First-principles data

W2CSi (P-6m2, hexagonal) by GGA-PBEsol → a 2.969 Å, lattice parameter c 6.502 Å, theoretical density 13.64 g cm⁻³, mean nearest-neighbor separation 2.288 Å
BNO4 (I-4, tetragonal) by PBE+D3(BJ) (remark: doubtful) → m_e* 2.13 mₑ
V (Im-3m, cubic) by DFT-LDA → bulk modulus B 207 GPa; vs experiment: bulk modulus = 160 GPa (bcc)
gamma TiAl, ε_biax = -3% in the (001) plane by EAM (force field) → softest optical mode frequency at q = 0 (negative if unstable) 269.8 cm⁻¹
BaCu2Se2 (I4/mmm, tetragonal) by r²SCAN (remark: doubtful) → harmonic mean of the directional hole effective masses 0.389 mₑ
hexagonal close-packed Mg by PBE+D3 → volume 22 Å^3/atom; vs experiment: volume = 23.79 Å³/atom (diffraction)
CoAl (Pm-3m), on the lattice of IrAl by GGA-PBE → near-Fermi-level density of states (DOS, window half-width ≈ 0.2 eV) 0.613 states/eV per atom, Fermi-surface average of v_F 2.735 10⁵ m/s, maximum local spin moment 0.110 μ_B
HT-LiCoO2, ε_biax = -3% in the (10-10) plane by PBEsol+U → volume 7 Å^3/atom; vs experiment: unstrained LiCoO2 (R-3m): volume = 8.04 Å³/atom (298 K, diffraction)
TiAg2In (Fm-3m) by PET-OMAD-S (machine-learned potential) → shear modulus (VRH average) 23.41 GPa, E_VRH 65.52 GPa, elastic stiffness coefficient c11 111.7 GPa, elastic stiffness coefficient c12 107.1 GPa, elastic stiffness coefficient c44 67.36 GPa, VRH Poisson's ratio 0.400
blue gold (AuIn2) by r²SCAN → near-Fermi-level density of states (DOS, window half-width ≈ 0.2 eV) 0.333 states/eV per atom, Fermi-surface average of v_F 11.99 10⁵ m/s
zincblende SiC by GGA-PBEsol → formation enthalpy -0.3 eV per atom; vs experiment: formation enthalpy = -0.325 eV/atom (3C, 298 K)
AlB2-type ScB2, under +2.25% shear between [11-20] and [1-100] by DFT-LDA → near-Fermi-level density of states (DOS, window half-width ≈ 0.2 eV) 0.305 states/eV per atom, Fermi-surface average of v_F 6.035 10⁵ m/s, strain energy 3.660 meV/atom, shearing stress (τ) 5.461 GPa